Formula & Space group & Theory & V/N [Å3/atom] & measured \\
\hline
ScZrCN & P4/nmm, tetragonal & DFT-r2SCAN & 12.3 & - \\
Ca3BN4 & P4/mmm, tetragonal & DFT-PBEsol & 13.9 & - \\
Bi2In2Te3Se2 & R-3m, rhombohedral & optB86b-vdW & 32.6 & - \\
LiCuCdS2 & P3m1, trigonal & DFT-r2SCAN & 18.2 & - \\
Zn2GaSbO6 & R3 & DFT-r2SCAN & 10.7 & - \\
TlFeS2 & C2/m, monoclinic & DFT-r2SCAN & 24.5 & volume = 23.69 Å³/atom (diffraction) \\
Li2PbO3 & C2/m, monoclinic & DFT-r2SCAN & 10.8 & - \\
Ga7As5Se2Br2 & Imm2, orthorhombic & r2SCAN+rVV10 & 24.6 & - \\
TcBe2 & P-62m, hexagonal & DFT-r2SCAN & 10.9 & - \\
CsSeO2F & Cm, monoclinic & DFT-r2SCAN & 20.3 & - \\
Ti3Ni16Ru4P6 & C2, monoclinic & DFT-r2SCAN & 11.8 & - \\
ThBi2 & P4/nmm, tetragonal & DFT-r2SCAN & 32.2 & volume = 31.27 Å³/atom (diffraction) \\
Sb8Te3 & R-3m & r2SCAN+rVV10 & 31.6 & - \\
SbI3Cl8 & P-1, triclinic & r2SCAN+D4 & 32.1 & volume = 31.29 Å³/atom (diffraction) \\
La3MgSb2 & P-4m2 & DFT-r2SCAN & 31.9 & - \\
orthorhombic CaCl2 & Pnnm, orthorhombic & r2SCAN+rVV10 & 27.4 & volume = 28.09 Å³/atom (diffraction) \\
NiPdH2 & P4/mmm, tetragonal & DFT-r2SCAN & 7.5 & - \\
ScHf2Ti5N8 & I4/mmm, tetragonal & DFT-PBEsol & 10.1 & - \\
Hf2AuC & P63/mmc, hexagonal & DFT-r2SCAN & 16.4 & - \\
ordered Na0.5Li1.5Ge & P63/mmc, hexagonal & DFT-r2SCAN & 18.9 & - \\
CsRbCl2F2 & I4mm & r2SCAN+rVV10 & 26.0 & - \\
Li2Ge2O5 & Ccc2, orthorhombic & DFT-r2SCAN & 12.5 & - \\
LiMgCdIn & I4/mmm & DFT-r2SCAN & 20.6 & - \\
NaVMoO6 & P3, trigonal & DFT-r2SCAN & 12.4 & - \\